Calculated properties

C14H18O10S2 (P-1) by r2SCAN+rVV10 → distance to the next valence band 0.12 eV
TlBa2PrCu2O7 (P4/mmm) by r2SCAN shifted to the HSE06 gap (remark: 4f levels left out) → theoretical onset above band gap 0.00 eV, onset of direct absorption at 10 per μm 2.94 eV, direct absorption at 589 nm 0.00 per μm, efficiency of an ideal solar cell 0.5 μm thick by direct absorption 13.9 %
triclinic Ca2CuIrO6 (P-1) by HSE06 hybrid DFT → theoretical least direct gap 1.83 eV
Ag2SbTe2Se (Cmc21) by r2SCAN+rVV10 → volume 29.3 Å³/atom
triclinic C12H8CdN2O3S2 (P-1) by r2SCAN+rVV10 → electron mass (at 16° from c) 1.3 m_e, electron mass (at 10° from a) 5.5 m_e, electron mass (at 3° from the normal to the ac plane) 23 m_e
SrAg3In (Cm) by r2SCAN meta-GGA → absorption of a small sphere in water (400 to 700 nm) 25 μm²/μm³, absorption of a small sphere in water (700 to 1350 nm) 4.0 μm²/μm³
orthorhombic YAuOTe (Cmme) by r2SCAN meta-GGA → mean Bader charge (Y) 2.13 e, mean Bader charge (Au) -0.07 e, mean Bader charge (O) -1.44 e, mean Bader charge (Te) -0.62 e
Ti2Ir3Al2 (R-3m) by r2SCAN meta-GGA → wavelength (dip in reflectance) 510 nm, reflectance (dip in reflectance) 46 %
orthorhombic rubidium tetrathiotungstate (Rb2WS4) (Pnma) by HSE06 hybrid DFT → theoretical least direct gap 2.76 eV, theoretical band gap with spin-orbit coupling 2.76 eV, theoretical least direct gap with spin-orbit coupling 2.76 eV
rhombohedral Sc8PTe4Se3 (R-3m) by r2SCAN meta-GGA → volume 22.6 Å³/atom
orthorhombic PdRuO4 (Cmmm) by r2SCAN meta-GGA → magnetic moment 0.00 μB/atom
orthorhombic LiCa7Ge3H3 (Pnma) by r2SCAN meta-GGA → mean Bader charge (Li) 0.86 e, mean Bader charge (Ca) 1.34 e, mean Bader charge (Ge) -2.58 e, mean Bader charge (H) -0.83 e
orthorhombic Fr3RuH7 (Fmm2), Mössbauer hyperfine parameters of 99Ru by r2SCAN meta-GGA → isomer shift against Ru metal (Ru) -0.12 mm/s, quadrupole coupling (Ru) -0.73 mm/s, field gradient Vzz (Ru) -9.47 ×10²¹ V/m², field gradient's asymmetry (Ru) 0.05
trigonal Pd2SnS3 (P-3m1) by r2SCAN meta-GGA → mean Bader basin volume (Pd) 16.6 Å³, mean Bader basin volume (Sn) 20.4 Å³, mean Bader basin volume (S) 20.9 Å³
rhombohedral Rb6PuI8 (R-3) by r2SCAN+U → band centre from the valence band top (filled shells, I 5p) -3.88 eV
triclinic La4As2O4S5 (P1) by r2SCAN meta-GGA → nearest neighbours (As–S) 2.22 Å, nearest neighbours (La–O) 2.36 Å
CaSc4Au5 (P4/mmm) by r2SCAN meta-GGA → wavelength (dip in reflectance) 480 nm, reflectance (dip in reflectance) 28 %
orthorhombic Ac2PuTe3 (Immm) by r2SCAN+rVV10 → formation energy -1.66 eV/atom
orthorhombic CaAgAu2 (Cmcm) by r2SCAN meta-GGA → permittivity at 633 nm (ε1) -16, permittivity at 633 nm (ε2) 11
tetragonal Cu5ZnAl2 (P4/mmm) by r2SCAN meta-GGA → nearest neighbours (Cu–Al) 2.51 Å, nearest neighbours (Cu–Cu) 2.51 Å, nearest neighbours (Cu–Zn) 2.53 Å
monoclinic KCoNpS3 (P2_1/m) by r2SCAN meta-GGA → band centre from the Fermi level (filled shells, Np 5f) -1.25 eV, electrons per atom (filled shells, S 3p) 4.7, band centre from the Fermi level (filled shells, S 3p) -3.46 eV
tetragonal Ca2Pd4AgAs3 (P-4m2) by r2SCAN meta-GGA → resistivity times mean free path along worst axis 16.9 ×10⁻¹⁶ Ω m²
BaMgSnAs2 (Cmc21) by r2SCAN+rVV10 → bulk over shear modulus 2.05, longitudinal sound speed 3.65 km/s, transverse sound speed 1.98 km/s, mean sound speed 2.21 km/s, Debye temperature 212 K, minimum lattice thermal conductivity 0.44 W/(m K)
TiMnFeSi (F-43m) by r2SCAN meta-GGA → colour CIELAB (L*) 79, colour CIELAB (a*) 0.00, colour CIELAB (b*) 0.00, colour CIELAB (C*) 1
Ta4SiB (P4/mcc) by r2SCAN meta-GGA → mean Bader charge (Ta) 0.70 e, mean Bader charge (Si) -1.24 e, mean Bader charge (B) -1.54 e
monoclinic Na2Ni2B12O21 (C2/c) by r2SCAN+U → shear modulus 44.4 GPa, Young's modulus 108 GPa, Poisson ratio 0.21, density 2.88 g/cm³, hydrostatic bulk modulus 61.2 GPa, universal anisotropy index 1.4
tetragonal lanthanum gallate (LaGaO3) (P4/mbm) by r2SCAN meta-GGA → gap slope with pressure 1.9 meV/GPa, theoretical gap slope with log volume -0.37 eV, hydrostatic bulk modulus 193 GPa [expt.: LaGaO3 (Pnma): bulk modulus = 165 GPa (second-order Birch-Murnaghan fit to published V-P data)]
Ca3Ni2Ga2 (Pbcm) by r2SCAN meta-GGA → mean Bader basin volume (Ca) 15.1 Å³, mean Bader basin volume (Ni) 22.2 Å³, mean Bader basin volume (Ga) 28.5 Å³
Li4TiSnO6 (C2) by r2SCAN shifted to the HSE06 gap → refractive index at long wavelengths 1.94, electronic permittivity 3.74, refractive index at 589 nm 1.98, birefringence at long wavelengths 0.078, birefringence at 589 nm 0.086, Abbe number 32
orthorhombic Cs2Pt3US6 (Fmmm) by r2SCAN+rVV10 shifted to the HSE06 gap → refractive index at 589 nm (along a) 2.79, refractive index at 589 nm (along b) 2.39, refractive index at 589 nm (along c) 2.80
tetragonal CuNiRhF6 (P4_2nm) by r2SCAN+U → site moments (Cu) 0.34 μB, site moments (Ni) 1.73 μB, site moments (Rh) -0.27 μB
calcite LuBO3 (R-3c) by r2SCAN meta-GGA → bulk modulus 160 GPa